When InS (Pnma) is measured, the volume is 23.28 Å³/atom (diffraction). GGA-PBEsol predicts that orthorhombic InS (Pnma) has a volume of 23 Å³ per atom.
PBE+D3 predicts that a sheet of GaTe (+1.5% uniaxial strain along a shortest lattice vector) has an ionization energy of 5.3 eV.
r²SCAN+D4 gives a sheet of Sb2Se2Te (+0.75% uniaxial strain in its plane, at right angles to a shortest lattice vector) an ionization energy of 5.7 eV.
r²SCAN gives monoclinic AgPt₃Au₂ (C2) (+1.6% biaxial strain in the (001) plane) a lattice constant a of 5.001 Å, a lattice constant b of 8.702 Å, a lattice constant c of 4.813 Å, a density of 18.23 g/cm³, a mean distance to the nearest neighbour of 2.792 Å and a shortest distance from Ag to its first shell of neighbours of 2.817 Å.
PET-OMAD-S (machine-learned potential) gives Sn3SSeTe (Cm) a bulk modulus of 35 GPa.
SevenNet-l3i5 (machine-learned potential) predicts that hexagonal Lu₂ZrN₂S₂ (P6̄m2) (remark: without LO-TO splitting) has a highest zone-center phonon of 664 cm⁻¹.
DFT-LDA predicts that hexagonal GaBNP (P6̄m2) (+1% biaxial strain in the (0001) plane) has a calculated band gap of 0.8 eV.
rVV10 gives monoclinic Ge₄STeSe₂ (Pm) (-1.5% biaxial strain in the (001) plane, other dimensions held) an electron effective mass of 0.25 electron masses.
DFT-LDA predicts that Sn3ZnO4 (C2/m) has a formation energy of -1.4 eV per atom.
MACE-MPA-0+D3(BJ) (machine-learned potential) predicts that hexagonal Ag₂ScAlO₄ (P6̄m2) has a formation energy of -2.2 eV per atom.
GGA-PBE predicts that tetragonal Re₃P (I4̄2m) (remark: doubtful: it includes the strain energy of another functional's geometry) has a formation energy of 0.0 eV per atom.
In the lab, BP (sphalerite, F-43m) shows a density of 2.97 g/cm³ (theoretical (X-ray) density). GGA-PBEsol predicts that wurtzite BP has a density of 3.005 g/cm³, a mean distance to the nearest neighbour of 1.952 Å, a lattice constant a of 3.179 Å, a lattice constant c of 5.275 Å and a mean distance from the B site to its 4 nearest neighbours of 1.957 Å.
r²SCAN gives trigonal LaYAl₂O₆ (P3̄m1) a formation energy of -3.5 eV per atom.
GGA-PBEsol gives trigonal ZrSi₃C₄ (P3m1) (remark: doubtful: it includes the strain energy of another functional's geometry) a formation energy of -0.1 eV per atom.
PW91 gives trigonal Zn₂SeTe (P3m1) a hole mass (harmonic mean over directions) of 0.191 m_e and an energy relative to the P-4m2 structure of 10.20 meV/atom.
MACE-MPA-0 (machine-learned potential) predicts that cubic Be₄TeS₇ (F4̄3m) has a shear modulus (Hill average) of 22.73 GPa, a Young's modulus (Hill average) of 58.76 GPa, an elastic constant C11 of 70.99 GPa, an elastic constant C12 of 35.27 GPa, an elastic constant C44 of 26.71 GPa and a Poisson's ratio (Hill average) of 0.292.
GGA-PBE gives monoclinic Ce₂TaPO₈ (Cm) a largest spin moment on one atom of 0.885 μB.
GGA-PBEsol gives trigonal CaMg₂PBi (P3m1) a formation energy of -0.7 eV per atom.
PET-OMAD-S (machine-learned potential) gives orthorhombic Ti₃VSi₂Ge₂ (Pmmm) a bulk modulus of 133 GPa.
HSE06@PBE predicts that zhangpeishanite (BaFCl) (+1% uniaxial strain along [110]) has a calculated band gap of 6.9 eV.
r²SCAN gives trigonal RbCsGeF₆ (P3m1) (remark: doubtful: it includes the strain energy of another functional's geometry) a formation energy of -3.0 eV per atom.
r²SCAN gives monoclinic GeSiO₄ (Cc) an electron effective mass of 0.51 electron masses.
r²SCAN gives cubic V₄GaO₈ (F4̄3m) a formation energy of -2.4 eV per atom.
GGA-PBE predicts that rhombohedral Fe₃Al₃Se₄O₄ (R3m) has a formation energy of -0.9 eV per atom.